First-principles data

- monoclinic RbTlS<sub>5</sub> [Cm], Cl<sub>S</sub> (site 3 of 3), sublattice concentration 1/20: LAK (remark: doubtful) computed largest gap near E<sub>F</sub> 1.141 eV
- monoclinic Hg<sub>8</sub>Zn<sub>4</sub>Se<sub>6</sub>Te<sub>3</sub>S<sub>3</sub> [Cm]: optPBE-vdW (remark: doubtful: it includes the strain energy of another functional's geometry) excess enthalpy over a mechanical mixture of P3m1 Hg<sub>4</sub>Zn<sub>2</sub>Se<sub>3</sub>Te<sub>3</sub> and P3m1 Hg<sub>4</sub>Zn<sub>2</sub>Se<sub>3</sub>S<sub>3</sub> 1.431 meV atom⁻¹
- MnFe2Al [F-43m], neutral Fe vacancy (next to 4 Fe and 4 Mn), 32-atom cell: PBEsol (remark: doubtful) D(E) averaged from about 0.4 eV below to about 0.4 eV above E<sub>F</sub> 0.931 states/eV per atom, spin polarization near the Fermi level 4.79 %, total magnetization of the cell 11.52 μB, highest spin moment of any atom 2.390 μB
- cubic MgCe [Pm-3m]: HSE06 D(E) averaged from about 0.2 eV below to about 0.2 eV above E<sub>F</sub> 1.969 states/eV per atom
- Ca3RhIn3Ge2 [P-62m], (10-10) surface, 6.3 Å film: r²SCAN specific surface energy 1.01 J/m^2
- UCuAs2 [P4/nmm]: PBEsol lattice parameter a 3.905 Å, lattice constant c 9.324 Å, density 10.54 g/cm^3, nearest-neighbor distance averaged over all atoms 2.667 Å, smallest interatomic separation 2.501 Å [lab value: density = 10.04 g/cm³ (tetragonal)]
- rutile-type iridium oxide: r²SCAN+D3(BJ) ΔE<sub>f</sub> -0.95 eV atom⁻¹ [lab value: formation enthalpy = -243 kJ/mol (298 K, Barin thermochemical tables)]
- Ir2Si [Pnma], Li substituting for Si, 1 in 8: HSE06 (remark: doubtful: it includes the strain energy of another functional's geometry) substitution energy 1.45 eV
- monoclinic ordered CsRhSe<sub>1.5</sub>S<sub>0.5</sub> [Cm]: HSE06 atomic volume 24.5 A^3/atom
- rhombohedral ordered Cd<sub>0.6</sub>Zn<sub>0.4</sub>Se<sub>0.8</sub>Te<sub>0.2</sub> [R3m]: B3PW91 computed largest gap near E<sub>F</sub> 1.036 eV, computed E<sub>LUMO</sub> − E<sub>HOMO</sub> 1.036 eV
- cubic Hf<sub>2</sub>Ru<sub>6</sub>C [Fm-3m], neutral Ru<sub>Hf</sub>, pure-element reservoirs, 36-atom supercell: PET-MAD-S 1.6 (machine-learned potential) formation enthalpy 2.22 eV
- cubic TiIrZn<sub>2</sub> [F-43m], Ta<sub>Ti</sub>, sublattice concentration 1/8: PBEsol+DMFT largest long-lived d-shell local moment in the paramagnetic state 0.243 μB, maximum instantaneous local moment of a d shell 1.653 μB
- tetrataenite (FeNi): EAM (force field) (remark: doubtful: the cell and its end members may not have kept one structure) alloy formation energy referenced to the Fm-3m phases of nickel and iron -132.6 meV atom⁻¹
- (010)-oriented monoclinic ordered Sr<sub>0.2</sub>Ca<sub>0.8</sub>O surface [C2/m], 3.4 Å thick: LDA E<sub>vac</sub> − E<sub>CBM</sub> 0.64 eV
- monoclinic Cd<sub>2</sub>SnBr<sub>6</sub> [C2/m], Al<sub>Cd</sub>, sublattice concentration 1/8: r²SCAN+D3(BJ) lattice parameter a 17.28 Å, length of lattice vector b 4.087 Å, lattice constant c 8.057 Å, mean dopant-site bond length (CN = 6) 2.527 Å, volume change per atom 0.401 %
- tetragonal MgTi<sub>2</sub>Rh<sub>3</sub> [P4/mmm], neutral B<sub>i</sub>, pure-element reservoirs, 24-atom supercell: vdW-DF-cx (remark: doubtful: it includes the strain energy of another functional's geometry) formation enthalpy 1.60 eV